Calculated properties

r2SCAN meta-GGA run on ScPb₂TaO₆ (No. 25), ε = -3% along [100], all other strain components zero finished: calculated E_g^dir = 3.237 eV
DFT (PBEsol) run on Cu₆SnSi (No. 25) finished: heat of formation = 0.0 eV/atom
DFT (PBEsol) run on AgNa₇O₄ (No. 166) (remark: doubtful) finished: hole effective mass (harmonic mean over directions) = 4.180 m0
PET-OMat-S (machine-learned potential) run on AgIn (No. 123), (100) biaxial strain, ε = +0.5% finished: volume per atom = 21 Å3/atom
LAK run on Ge₂SSe (No. 31) finished: hole effective mass (harmonic mean over directions) = 0.307 m0
r2SCAN meta-GGA run on Ga₄Sb₃N (No. 215) finished: lattice parameter a = 5.734 Å, crystal density = 5.798 g/cc, mean nearest-neighbour distance = 2.293 Å
DFT (PBEsol) run on ZnSnO₃ (No. 12) finished: heat of formation = -1.6 eV/atom
r2SCAN meta-GGA run on Zr₃Si₃N₈ (No. 146) finished: calculated band gap E_g = 2.9 eV
r2SCAN meta-GGA run on GeBi₂Te₄, sheet (remark: doubtful) finished: ionization potential (IP) = 4.7 eV
PBEsol0 run on BaSrTi₂O₆ (No. 25) finished: calculated E_g^dir = 4.514 eV [experimental value: BaSrTi2O6 (alloy, Pm-3m): smallest direct gap = 3.96 eV (film, optical transmittance)]
DFT (PBE) run on Fe₇Co₃Pd₃Ni (No. 99), +3.6% equibiaxial strain in (001), other strain components zero finished: magnetic moment per atom = 2.0 μ_B/atom
DFT (PBEsol) run on WMoO₆ (No. 103), pressurized to 7.5 GPa finished: lattice parameter a = 5.066 Å, lattice parameter c = 7.755 Å, crystal density = 6.270 g/cc, mean nearest-neighbour distance = 1.812 Å, shortest center-to-vertex distance in the Mo coordination polyhedron = 1.719 Å, longest Mo bond length in the first coordination shell = 1.879 Å